Formula; Space group; Method; Result; observed
SrPb3S4; Cmmm; r2SCAN shifted to the HSE06 gap + SOC; "calculated E_onset − E_g 0.23 eV; direct absorption onset at α = 10 μm⁻¹ 1.71 eV; direct absorption coefficient at 589 nm 18 per μm; ideal solar cell efficiency for a 0.5 μm thick absorber with direct absorption only 13.8 %"; -
CuNiBa₂As₂; P6̄m2, no. 187; r2SCAN + SOC; "m_orb(Ni) for M ∥ c 0.020 μ_B; orbital moment μ_L of Ni for spins parallel to the a axis 0.014 μ_B"; -
Ni₃Mn; Pmmn, no. 59; r2SCAN; V/N 11.2 Å^3/atom; Ni3Mn (Pm-3m): volume = 11.60 Å³/atom (diffraction)
C₆H₈B₂O₄; P1̄, no. 2; r2SCAN+rVV10 shifted to the HSE06 gap; "refractive index at 589 nm for light polarized at 51° to b 1.54; refractive index at 589 nm in a direction 32° from the a axis 1.89; refractive index at 589 nm at 31° to the c axis 1.98"; -
Nb4CoPt3; Pmm2; r2SCAN; mass density 13.3 g/cm3; -
In₂Cs₃Br₉; P6₃/mmc, no. 194; r2SCAN+rVV10; "electron effective mass in the ab plane 0.63 m_e; electron effective mass along c 1.2 m_e"; -
B20 ReSi; -; r2SCAN; "imaginary part of the dielectric constant due to interband transitions at 3 eV 13; imaginary part of the dielectric constant due to interband transitions at 5 eV 11"; -
HgAg₂SiSe₂S₂; C2, no. 5; r2SCAN; "Se 4p-band center vs. VBM (occupied states) -2.88 eV; per-atom electron population of the occupied S(3p) states 4.8; S 3p-band center vs. VBM (occupied states) -3.34 eV"; -
Nd₂PrLaO₄Se₃; Amm2, no. 38; r2SCAN; effective mass of electrons 0.27 m_e; -
Ga₄Cu₃Se₈; P4̄, no. 81; r2SCAN; electronic density of states at the Fermi level N(E_F) 0.46 per eV per atom; -
Be₈Rb₆O₁₁; P1̄, no. 2; r2SCAN shifted to the HSE06 gap; "refractive index n (λ → ∞) 1.60; high-frequency dielectric constant 2.57; n at 589 nm 1.62; zero-frequency electronic birefringence Δn(0) 0.022; birefringence Δn at 589 nm 0.024; ν_d 52"; -
GaRuCoHf; F4̄3m, no. 216; r2SCAN; "Hf 5d partial density of states at the Fermi level per eV per Hf atom 0.038; Co 3d partial density of states at the Fermi level per eV per Co atom 0.15; Ru 4d partial density of states at the Fermi level per eV per Ru atom 0.095; Ga 4s partial density of states at the Fermi level per eV per Ga atom 0.00; Ga 4p partial density of states at the Fermi level per eV per Ga atom 0.015"; -
Ti2Zn3; I4/mmm; r2SCAN; "intraband plasma frequency 4.58 eV; rms Fermi velocity ⟨v_F²⟩^(1/2) 5.78 ×10⁵ m/s; electrical resistivity times electron MFP 14.1 ×10⁻¹⁶ Ω m²; min. plasma freq. 2.86 eV; Drude plasma energy (maximum over directions) 5.23 eV; figure of merit ρλ along the optimal transport axis 11.1 ×10⁻¹⁶ Ω m²"; -
VLiSi₂O₆ pyroxene; -; r2SCAN+U; "11 component of the elastic stiffness tensor in Voigt notation 192 GPa; 12 component of the elastic stiffness tensor in Voigt notation 109 GPa; 13 component of the elastic stiffness tensor in Voigt notation 84.8 GPa; 22 component of the elastic stiffness tensor in Voigt notation 197 GPa; 23 component of the elastic stiffness tensor in Voigt notation 69.5 GPa; 33 component of the elastic stiffness tensor in Voigt notation 295 GPa"; -
Ir₂EuSi₂; I4/mmm, no. 139; r2SCAN; "real part of the relative permittivity at 633 nm 1.7; imaginary part of the dielectric function at 633 nm 14"; -
Ga₂NbTi; P4/mmm, no. 123; r2SCAN; V/N 15.8 Å^3/atom; -
SnMnLi₂Cl₆; R3, no. 146; r2SCAN+U; V/N 22.6 Å^3/atom; -
La2Rh6B; Fm-3m; r2SCAN; "reflectance at 450 nm 36 %; reflectance at 550 nm 51 %; reflectance at 633 nm 49 %; reflectance at 650 nm 51 %"; -
C₁₄H₈I₂N₄; P2₁/c, no. 14; r2SCAN+rVV10; "per-atom electron population of the occupied I(5p) states 4.7; I 5p-band center vs. VBM (occupied states) -1.97 eV"; -
CaY4Sb5; Immm; r2SCAN+rVV10; "V_zz(Ca) -0.80 ×10²¹ V/m²; asymmetry parameter η of the Ca EFG tensor 0.10; abs(C_Q) for Ca 0.786 MHz; highest nuclear quadrupole resonance frequency of calcium 0.168 MHz"; -
Na3Mg2F7; I4/mmm; HSE06; calculated band gap 8.21 eV; -
SrFePuO6; P-31c; HSE06; calculated E_g (direct) 2.79 eV; -
KCeF5; Immm; r2SCAN; "hole effective mass along the b axis 2.8 m_e; effective mass of holes in the c direction 3.2 m_e; effective mass of holes in the a direction 27 m_e"; -
NiFeSrAs₂; I4̄m2, no. 119; r2SCAN; "per-atom electron population of the occupied As(4p) states 4.2; normalized first moment of the occupied As 4p projected density of states about E_F -3.71 eV"; -